At the HSE06 level, LiPtO(AsO4) [P-1, triclinic] shows a 300 K lattice thermal conductivity (LTC) along a from the Peierls–Boltzmann equation using HSE06 of 7.28 W/(m K), a BTE-calculated LTC along the b axis at 300 K using HSE06 of 8.86 W/(m K), a lattice thermal conductivity along the c axis at 300 K (BTE, HSE06) of 10.41 W/(m K), a κ-weighted median phonon MFP (HSE06, BTE, 300 K) of 47.0 nm, an average isotopically pure lattice thermal conductivity at 300 K (BTE, HSE06) of 8.75 W/(m K) and a fractional four-phonon scattering rate Γ_4/Γ_tot of heat-carrying phonons at 300 K from the HSE06 Boltzmann transport equation (BTE) of 10.2 %. At the HSE06 level, Ag2CdO4 [I41/amd] shows a 300 K lattice thermal conductivity (LTC) along a from the Peierls–Boltzmann equation using HSE06 of 22.52 W/(m K), a BTE-calculated LTC along the b axis at 300 K using HSE06 of 22.52 W/(m K), a lattice thermal conductivity along the c axis at 300 K (BTE, HSE06) of 2.49 W/(m K), a κ-weighted median phonon MFP (HSE06, BTE, 300 K) of 41.3 nm, an average isotopically pure lattice thermal conductivity at 300 K (BTE, HSE06) of 16.11 W/(m K) and a fractional four-phonon scattering rate Γ_4/Γ_tot of heat-carrying phonons at 300 K from the HSE06 Boltzmann transport equation (BTE) of 10.0 %. At the HSE06 level, magnesium manganese niobium oxide (Mg2MnNb2O8) [C2/c, monoclinic] (remark: without scattering by spins) shows a 300 K lattice thermal conductivity (LTC) along a from the Peierls–Boltzmann equation using HSE06 of 3.61 W/(m K), a BTE-calculated LTC along the b axis at 300 K using HSE06 of 3.82 W/(m K), a lattice thermal conductivity along the c axis at 300 K (BTE, HSE06) of 5.53 W/(m K), an average isotopically pure lattice thermal conductivity at 300 K (BTE, HSE06) of 4.33 W/(m K) and a HSE06 BTE lattice thermal conductivity κ_L in the best-conducting direction at 300 K of 5.60 W/(m K). At the HSE06 level, BiNbO4 [Pnna] shows a 300 K lattice thermal conductivity (LTC) along a from the Peierls–Boltzmann equation using HSE06 of 3.30 W/(m K), a BTE-calculated LTC along the b axis at 300 K using HSE06 of 2.90 W/(m K), a lattice thermal conductivity along the c axis at 300 K (BTE, HSE06) of 2.50 W/(m K), a κ-weighted median phonon MFP (HSE06, BTE, 300 K) of 8.0 nm, an average isotopically pure lattice thermal conductivity at 300 K (BTE, HSE06) of 2.91 W/(m K) and a fractional four-phonon scattering rate Γ_4/Γ_tot of heat-carrying phonons at 300 K from the HSE06 Boltzmann transport equation (BTE) of 12.3 %. According to HSE06, CuAu-ordered GaAs0.5P0.5 has a 300 K lattice thermal conductivity (LTC) along a from the Peierls–Boltzmann equation using HSE06 of 48.52 W/(m K), a BTE-calculated LTC along the b axis at 300 K using HSE06 of 48.52 W/(m K), a lattice thermal conductivity along the c axis at 300 K (BTE, HSE06) of 41.25 W/(m K), a κ-weighted median phonon MFP (HSE06, BTE, 300 K) of 452.0 nm, an average isotopically pure lattice thermal conductivity at 300 K (BTE, HSE06) of 47.29 W/(m K) and a fractional four-phonon scattering rate Γ_4/Γ_tot of heat-carrying phonons at 300 K from the HSE06 Boltzmann transport equation (BTE) of 8.0 %. When GaAs0.5P0.5 (alloy, F-43m) is measured, the thermal conductivity is 0.14 W/(cm K) (polycrystal, 273 K, Te-, Se- or Si-doped, n = 2-4e18 cm-3). According to HSE06, Ga3AlN4 [P63mc] has a 300 K lattice thermal conductivity (LTC) along a from the Peierls–Boltzmann equation using HSE06 of 139.41 W/(m K), a BTE-calculated LTC along the b axis at 300 K using HSE06 of 139.41 W/(m K), a lattice thermal conductivity along the c axis at 300 K (BTE, HSE06) of 143.79 W/(m K), a κ-weighted median phonon MFP (HSE06, BTE, 300 K) of 683.8 nm, an average isotopically pure lattice thermal conductivity at 300 K (BTE, HSE06) of 150.95 W/(m K) and a fractional four-phonon scattering rate Γ_4/Γ_tot of heat-carrying phonons at 300 K from the HSE06 Boltzmann transport equation (BTE) of 2.7 %. At the HSE06 level, ThMgAsN [P3m1, trigonal] shows a 300 K lattice thermal conductivity (LTC) along a from the Peierls–Boltzmann equation using HSE06 of 11.57 W/(m K), a BTE-calculated LTC along the b axis at 300 K using HSE06 of 11.57 W/(m K), a lattice thermal conductivity along the c axis at 300 K (BTE, HSE06) of 7.89 W/(m K), a κ-weighted median phonon MFP (HSE06, BTE, 300 K) of 47.4 nm, an average isotopically pure lattice thermal conductivity at 300 K (BTE, HSE06) of 10.38 W/(m K) and a fractional four-phonon scattering rate Γ_4/Γ_tot of heat-carrying phonons at 300 K from the HSE06 Boltzmann transport equation (BTE) of 4.8 %. According to HSE06, FePt2SbO8 [P2, monoclinic] (remark: without scattering by spins) has a 300 K lattice thermal conductivity (LTC) along a from the Peierls–Boltzmann equation using HSE06 of 33.17 W/(m K), a BTE-calculated LTC along the b axis at 300 K using HSE06 of 37.25 W/(m K), a lattice thermal conductivity along the c axis at 300 K (BTE, HSE06) of 37.87 W/(m K), an average isotopically pure lattice thermal conductivity at 300 K (BTE, HSE06) of 36.41 W/(m K) and a HSE06 BTE lattice thermal conductivity κ_L in the best-conducting direction at 300 K of 38.45 W/(m K). According to HSE06, NbSbO5 [C2/m] has a 300 K lattice thermal conductivity (LTC) along a from the Peierls–Boltzmann equation using HSE06 of 11.46 W/(m K), a BTE-calculated LTC along the b axis at 300 K using HSE06 of 26.58 W/(m K), a lattice thermal conductivity along the c axis at 300 K (BTE, HSE06) of 9.15 W/(m K), a κ-weighted median phonon MFP (HSE06, BTE, 300 K) of 37.1 nm, an average isotopically pure lattice thermal conductivity at 300 K (BTE, HSE06) of 15.78 W/(m K) and a fractional four-phonon scattering rate Γ_4/Γ_tot of heat-carrying phonons at 300 K from the HSE06 Boltzmann transport equation (BTE) of 8.0 %. At the HSE06 level, cobalt sulfoantimonide (CoSbS) [Pbca, orthorhombic] shows a 300 K lattice thermal conductivity (LTC) along a from the Peierls–Boltzmann equation using HSE06 of 21.72 W/(m K), a BTE-calculated LTC along the b axis at 300 K using HSE06 of 23.41 W/(m K), a lattice thermal conductivity along the c axis at 300 K (BTE, HSE06) of 17.67 W/(m K), a κ-weighted median phonon MFP (HSE06, BTE, 300 K) of 161.3 nm, an average isotopically pure lattice thermal conductivity at 300 K (BTE, HSE06) of 21.26 W/(m K) and a fractional four-phonon scattering rate Γ_4/Γ_tot of heat-carrying phonons at 300 K from the HSE06 Boltzmann transport equation (BTE) of 1.5 %. In the lab, it shows a thermal conductivity of 7.86 W/(m K) (polycrystal, 98% dense, 300 K, laser flash with DSC heat capacity). At the HSE06 level, BaSr3Ti4O12 [I4mm] shows a 300 K lattice thermal conductivity (LTC) along a from the Peierls–Boltzmann equation using HSE06 of 4.81 W/(m K), a BTE-calculated LTC along the b axis at 300 K using HSE06 of 4.81 W/(m K), a lattice thermal conductivity along the c axis at 300 K (BTE, HSE06) of 2.96 W/(m K), a κ-weighted median phonon MFP (HSE06, BTE, 300 K) of 1.9 nm, an average isotopically pure lattice thermal conductivity at 300 K (BTE, HSE06) of 4.20 W/(m K) and a fractional four-phonon scattering rate Γ_4/Γ_tot of heat-carrying phonons at 300 K from the HSE06 Boltzmann transport equation (BTE) of 19.0 %. According to HSE06, copper magnesium oxide (CuMgO2) [Cmme, orthorhombic] (remark: without scattering by spins) has a 300 K lattice thermal conductivity (LTC) along a from the Peierls–Boltzmann equation using HSE06 of 17.02 W/(m K), a BTE-calculated LTC along the b axis at 300 K using HSE06 of 18.51 W/(m K), a lattice thermal conductivity along the c axis at 300 K (BTE, HSE06) of 16.88 W/(m K), an average isotopically pure lattice thermal conductivity at 300 K (BTE, HSE06) of 17.95 W/(m K) and a HSE06 BTE lattice thermal conductivity κ_L in the best-conducting direction at 300 K of 18.51 W/(m K).